- MgCN2 in I-42d: evGW0 from r2SCAN Eg^dir (evGW₀) 6.00 eV
- Mg2Pd5HgTl2 in R-3m: a learned potential, at 300 K with vibrations, on a structure that the potential relaxed and DFT didn't volume at room temperature from a machine-learned potential including vibrational effects 16.96 Å3/atom
- rorisite (CaClF) in P4/nmm: r²SCAN (remark: without LO-TO splitting) ω_max(Γ) 348 cm-1
- HfSiSe in P4/nmm: rev-vdW-DF2 magnetic moment 0.00 μB/atom
- NiHgIn4 in Cmmm: PBEsol mass per unit volume 8.84 g/cm3, density of states at the Fermi energy 0.24 per eV per atom
- Nb4C2SCl2 in R3m: r2SCAN+rVV10 calculated energy gap 0.00 eV
- TeO2 in P-421m: PBEsol average electron effective mass 1.08 m_e
- Ba5SrC12O12N12 in P-1: r2SCAN+rVV10 formation energy per atom -1.41 eV/atom
- Ta4NiB in P4/mcc: r²SCAN cell volume per atom 14.5 Å3/atom
- Dy3BiGe3S12 in Cc: r²SCAN mass per unit volume 5.17 g/cm3, decomposition energy (negative if stable) 23 meV atom⁻¹
- Ti2Ir2ZnSn2 in I-42d: r2SCAN with independent particles and HSE06's gap photovoltaic efficiency limit for an absorber thickness of 30 nm 18.7 %
- Na2ZnGeO4 in Pc: HSE06 calculated minimum direct band gap 4.65 eV
- GaSbO4 in I41md: r²SCAN average electron effective mass 0.26 m_e
- Cd3I4Br2 in Pmmn: r2SCAN+rVV10 formation energy per atom -0.80 eV/atom
- V2O5 in Imm2: r²SCAN calculated energy gap 1.40 eV; vs expt.: V2O5 (orthorhombic Pmmn): optical gap = 2.11 eV (powder, 300 K, UV-vis diffuse reflectance)
- Pb3InTe4 in R-3m: r2SCAN+rVV10 formation energy per atom -0.44 eV/atom
- Na2LiTaS4 in I-42m: HSE06 calculated minimum direct band gap 3.18 eV
- ZnThN2 in Cmc21: r2SCAN+rVV10 cell volume per atom 16.4 Å3/atom
- Mg2CoMo2O5 in C2/m: r2SCAN+U formation energy per atom -1.75 eV/atom
- BaO in P63/mmc: r²SCAN mass per unit volume 5.12 g/cm3, cohesive energy of the solid 5.16 eV/atom; vs expt.: BaO (Fm-3m): cohesive energy = 983 kJ/mol (298.15 K, enthalpy of atomisation at 298 K); BaO (cubic, Fm-3m): density = 5.992 g/cm³ (single crystal, 298 K)
- ZnTiO3 in R3c, temperature: 300, grain: 20: Boltzmann equation in PET-MAD, on a structure that the potential relaxed and DFT didn't fractional contribution of the wave-like channel to κph at room temperature from the BTE using a machine-learning potential (MLP) 12 %, relative contribution of four-phonon processes to the scattering of heat-carrying modes at room temperature, from the Boltzmann transport equation with a machine-learned potential 13 %, cutoff MFP giving half of the total lattice thermal conductivity at room temperature by the BTE with a machine-learned force field 26.0 nm, mean LTC in 20 nm grains at room temperature from Boltzmann transport calculations using a machine-learned force field 2.88 W m-1 K-1
- Sn2PS in P4/mmm: r²SCAN mass per unit volume 5.47 g/cm3, density of states at the Fermi energy 0.363 per eV per atom
- Sc2PdPt in Amm2: r²SCAN cell volume per atom 18.6 Å3/atom
- CoNi3P12 in R-3: r²SCAN mean absorption cross section per unit volume of a small sphere in water at wavelengths from 700 to 1350 nm 5.4 μm² per μm³, mean absorption cross section per unit volume of a small sphere in water at wavelengths from 400 to 700 nm 7.9 μm² per μm³